Calculated properties

Task: estimate the PBEsol result for the (010) surface of orthorhombic InS (film thickness 21.4 Å).
Answer: work function φ 4.38 eV

Task: estimate the HSE06@PBE result for a sheet of 1T-HfS2 in P-3m1 (3 layers).
Answer: calculated lowest direct bandgap 2.945 eV

Q: What does HSE06@PBE give for a freestanding sheet of BiSbSeTe₂ in R3m (3 monolayers)?
A: The calculated lowest direct bandgap is 0.507 eV.

Q: What does PBE give for ordered Al₁.₅In₀.₅O₃ in Pc?
A: The mean nearest-neighbour (NN) distance of indium for a coordination number of 6 is 2.220 angstrom and the mean nearest-neighbour (NN) distance of aluminum for a coordination number of 6 is 1.959 angstrom.

Task: estimate the PBEsol result for the (110) surface of IrNbTa₂ in Fm-3m (film thickness 4.5 Å).
Answer: work function φ 4.42 eV

Task: estimate the SevenNet-0 (machine-learned potential) result for the (010) surface of TiLa₂MgO₆ in P2₁/c (film thickness 11.3 Å).
Answer: surface energy per unit area 0.96 J m⁻²

Q: What does PBE+D3(BJ) give for a sheet of PbZnSeTe in R3m (2 layers) (remark: doubtful)?
A: The CBM depth below vacuum is 4.39 eV.

Q: What does PBEsol give for the (11-20) surface of NiPdSi in P3m1 (film thickness 4.0 Å)?
A: The surface energy per unit area is 1.66 J m⁻².

Q: What does PBE give for a neutral Cu vacancy (site 1 of 2) in Cu3PS4 in Pmn21 (32-atom cell) (remark: doubtful)?
A: The net spin magnetic moment per cell is 0.004 μ_B and the largest local magnetic moment (spin contribution) is 0.000 μ_B.

Q: What does r2SCAN give for the (110) surface of ordered Zr₀.₅Hf₀.₅N in P4/mmm (film thickness 4.5 Å)?
A: The work function φ is 2.73 eV.

Q: What does PBEsol give for platinum replacing nickel (site 1 of 2) in Al₆Ni₄HfBa in P6/mmm (on 1 of 12 sublattice sites)?
A: The substitutional energy is -1.07 eV.

Task: estimate the r2SCAN result for a (001) thin film of SnCuAg (about 13 Å thick, with antimony in place of the outermost tin).
Answer: electronic density of states near the Fermi level (within about 0.2 eV) 0.337 states/eV per atom

Q: What does PBE+D3(BJ) give for SnHfS₂Se₂ in P2/m (remark: doubtful)?
A: The shear modulus (VRH average) is 18.50 GPa, the Hill Young's modulus EH is 47.11 GPa and the Poisson's ratio from the Hill-averaged bulk and shear moduli is 0.273.

Q: What does PBEsol give for the (111) surface of Rh in Fm-3m (film thickness 8.7 Å)?
A: The calculated bandgap energy is 0.00 eV.
In experiments on bulk Rh (Fm-3m), the band gap is 0 eV (a metal, no gap).

Q: What does LDA give for oxygen replacing nitrogen in hexagonal WN in P-6m2 (25% O doping, +0.8% biaxial strain in the (0001) plane)?
A: The electronic density of states near the Fermi level (within about 0.4 eV) is 0.469 states/eV per atom.

Q: What does PBEsol give for PtTiSi in Pnma (remark: doubtful: it includes the strain energy of another functional's geometry)?
A: The ΔEf is -1.07 eV atom⁻¹.

Task: estimate the PBE+D3(BJ) result for the (110) surface of rocksalt LiF (film thickness 4.3 Å).
Answer: CBM depth below vacuum 1.19 eV
Measurements on LiF (Fm-3m) find an electron affinity of 1 eV (nanostructure, 15 nm nanocrystalline film on Si(001), not epitaxial, (e).

Task: estimate the PBE result for the (100) surface of Al₂CuTi in Imm2 (film thickness 4.1 Å).
Answer: electronic density of states near the Fermi level (within about 0.2 eV) 1.213 states/eV per atom

Task: estimate the HSE06@PBE result for a (010) thin film of Ga₂Se₃ (thickness: approx. 12 Å).
Answer: calculated lowest direct bandgap 2.258 eV

Task: estimate the PBE result for NaLaHfZrO6 in I-4 (remark: doubtful).
Answer: CBM effective mass 1.26 m₀

Task: estimate the PET-OMAD-S (machine-learned potential) result for ordered Mg₀.₁₂₅Hg₀.₃₇₅Zn₀.₅S in R3m.
Answer: mean atomic volume 21.8 Å^3/atom

Q: What does PBE+D3(BJ) give for InSb₂Se₄Br in C2/m?
A: The a is 20.67 angstrom, the b-axis length is 4.011 angstrom, the cell parameter along the c axis is 11.84 angstrom, the volumetric mass density is 5.803 g/cm³, the average nearest-neighbour interatomic distance is 2.688 angstrom and the β angle of the conventional unit cell is 118.5 °.
As measured, it has a = 20.772, b = 4.002, c = 11.939 Å (293 K, X-ray diffraction, on the paper's own axes).

Task: estimate the LDA result for r-BN in R3m.
Answer: calculated bandgap energy 3.92 eV
Measurements on it find an optical gap of 5.95 eV (3-layer polytype, 8 K, micro-photoluminescence).

Task: estimate the PBE result for a neutral fluorine vacancy (next to 2 Mn and 1 Zn) in ZnMnF₄ in Cmmm (relative to the pure elements, supercell of 24 atoms).
Answer: defect formation enthalpy ΔHf 4.78 eV